First-principles data

niobium diarsenide (NbAs2) [C2/m] (+1.5% biaxial strain in the (001) plane) was studied in DFT-r2SCAN, where its minimum optical phonon frequency ω_min at the Γ point (imaginary modes negative) equals 132.5 1/cm. Within DFT-PBEsol, ZrV3 [Fm-3m] is found to have a minimum optical phonon frequency ω_min at the Γ point (imaginary modes negative) of 120.9 1/cm. Be2ZnCdS4 [Pc] (on the lattice of Be2ZnCdSe4) was studied in DFT-HSE06, where its minimum optical phonon frequency ω_min at the Γ point (imaginary modes negative) equals 69.21 1/cm. Within EAM (force field), WCu5 [R32] is found to have a minimum optical phonon frequency ω_min at the Γ point (imaginary modes negative) of -31.42 1/cm. Within DFT-r2SCAN, Ag2Ga2S3Te [C2] (+3% biaxial strain in the (001) plane, other dimensions held) is found to have a minimum optical phonon frequency ω_min at the Γ point (imaginary modes negative) of 32.08 1/cm. Within DFT-r2SCAN, indium nitride (InN) [R3m] is found to have a minimum optical phonon frequency ω_min at the Γ point (imaginary modes negative) of 53.84 1/cm, an orientation-averaged phonon thermal conductivity at room temperature of 81.93 W/(m K), a lattice thermal conductivity perpendicular to the c axis at room temperature of 88.44 W/(m K) and an isotopically pure lattice thermal conductivity κ_pure at room temperature, averaged over x, y and z of 82.99 W/(m K). Measurements on InN (P63mc) find a thermal conductivity of 120 W/(m K) (295 K) and a thermal conductivity of 1.2 W/(cm K). Zr2Co2FeNi [C2/m] (on the lattice of Zr2Co2NiPd) was studied in SevenNet-0 (machine-learned potential), where its minimum optical phonon frequency ω_min at the Γ point (imaginary modes negative) equals 74.55 1/cm. Within PET-OMAD-S (machine-learned potential), CuIn2PSe2 [I-4m2] is found to have a minimum optical phonon frequency ω_min at the Γ point (imaginary modes negative) of 51.03 1/cm. In3As2 [R-3m] (on the lattice of Sc3As2) was studied in DFT-r2SCAN, where its minimum optical phonon frequency ω_min at the Γ point (imaginary modes negative) equals 56.87 1/cm. Within DFT-PBEsol, Ti3Mo2Co [P4/mmm] is found to have a minimum optical phonon frequency ω_min at the Γ point (imaginary modes negative) of 77.95 1/cm. Within DFT-PBEsol, HfW2AlN4 [P3m1] is found to have a minimum optical phonon frequency ω_min at the Γ point (imaginary modes negative) of 30.01 1/cm. Within DFT-PBEsol, SnSe2O6 [P21/c] (+2.4% biaxial strain in the (100) plane, other dimensions held) is found to have a minimum optical phonon frequency ω_min at the Γ point (imaginary modes negative) of 30.95 1/cm.